Computed values

Y2Ag2ZrSnS8 (C2/m, no. 12) | SCAN0 | calculated band gap Eg: 1.73 eV
RhAsS (Pmn21, no. 31) | r2SCAN meta-GGA | G_Hill: 87.93 GPa | VRH Young's modulus: 220.8 GPa | Poisson's ratio (Voigt–Reuss–Hill average): 0.255 | longitudinal sound speed in the polycrystalline material: 6.226 km s⁻¹ | vt (polycrystal): 3.568 km s⁻¹
C22H14 (P-1, no. 2) | HSE06+D3 | calculated direct gap Eg,dir: 1.273 eV; vs experimental value: optical gap = 1.78 eV (10 K, reflectance and transmission)
TaW6Ru (P4/mmm, no. 123) | HSE06 hybrid DFT | D(E) averaged from about 0.2 eV below to about 0.2 eV above EF: 0.524 states/eV per atom | G_Hill: 139.7 GPa | VRH Young's modulus: 365.0 GPa | elastic tensor component C11: 499.8 GPa | elastic tensor component C12: 222.7 GPa | elastic tensor component C13: 220.2 GPa
NbNi4Al (F-43m, no. 216) | DFT (PBEsol) | Poisson's ratio (Voigt–Reuss–Hill average): 0.316 | longitudinal sound speed in the polycrystalline material: 6.441 km s⁻¹ | vt (polycrystal): 3.344 km s⁻¹ | Debye temperature from elastic constants: 485.7 K
V4Cd5O12 (C2/c, no. 15) | r²SCAN+rVV10 | magnetization M: 0.29 μB per atom
MnRuFeAl (F-43m) | DFT-LDA (remark: not the ground state) | magnetization M: 0.51 μB per atom
KIn2TiCl6 (R3, no. 146), ε_[1-100] = -2%, uniaxial | HSE06 hybrid DFT | highest spin moment of any atom: 0.887 μB
Au5Al3 (Cmmm, no. 65), lattice parameters set to Pt5Al3 values | r²SCAN+SOC | calculated band gap Eg: 0.00 eV
Nb6Re7 (R-3m, no. 166) | DFT (PBEsol) | volume: 16.4 Å³ per atom
CaPtP6 (C2/m, no. 12) | PET-OMat-S (machine-learned potential) (remark: without LO-TO splitting) | maximum zone-center phonon frequency (no LO-TO splitting): 471 1/cm
Fe5Zn (Cmmm) | HISS (remark: doubtful: it relaxed to a cell whose proportions differ from the given one's by over 8%) | magnetization M: 2.51 μB per atom
ScTaCo (P4/nbm, no. 125) | r2SCAN meta-GGA | E_f: -0.10 eV/atom
Ta2Zn3Al3 (Pmmm) | PET-OMat-S (machine-learned potential) | E_f: -0.17 eV/atom
Ta3Cr7FeAl (P3m1, no. 156) | SOGGA | volume: 13.0 Å³ per atom
MnC4N6 (P42/mnm, no. 136) | DFT-LDA (remark: not the ground state) | highest spin moment of any atom: 4.230 μB; vs experimental value: MnC4N6 (Pnnm): ordered moment = 4.61 μB (for Mn, neutron powder diffraction)
Lu3PBi2 (P-3m1, no. 164) | HSE06 hybrid DFT | calculated band gap Eg: 0.00 eV
MgHg4S3Se2 (R3m, no. 160) | MACE-MPA-0 (machine-learned potential) | bulk modulus B: 45 GPa
Ti4CoCu3 (I4mm) | DFT-LDA | D(E) averaged from about 0.2 eV below to about 0.2 eV above EF: 0.840 states/eV per atom
CrCo4 (I4/m, no. 87) | DFT-LDA | D(E) averaged from about 0.2 eV below to about 0.2 eV above EF: 1.605 states/eV per atom | spin polarisation of the electronic states near the Fermi level: 4.90 % | highest spin moment of any atom: 0.666 μB
Ba3ZnAs2O (P4/mmm), at 2 GPa | r2SCAN meta-GGA | volume: 31.6 Å³ per atom
Pb2SnZnS4 (Pm, no. 6) | r2SCAN meta-GGA | electron effective mass: 0.52 m_e
Cl (Cmce, no. 64) | r²SCAN+D3(BJ) (remark: without LO-TO splitting) | maximum zone-center phonon frequency (no LO-TO splitting): 504 1/cm; vs experimental value: highest zone-centre phonon = 540 cm⁻¹ (15 K, Raman spectroscopy)
Ni3Fe (Pmmn, no. 59), -1% equibiaxial strain in (001) | GAM | magnetization M: 1.20 μB per atom; vs experimental value: unstrained Ni3Fe (Pm-3m): saturation moment per atom = 1.183 μB (magnetic induction)